formula	symmetry	experimental value	theory	computed band gap [eV]
rutile HfO2	P42/mnm	HfO2 (P21/c): band gap = 5.9 eV	PBEsol+SOC	3.80
SrAgSeCl	P4/nmm	-	PBEsol	1.08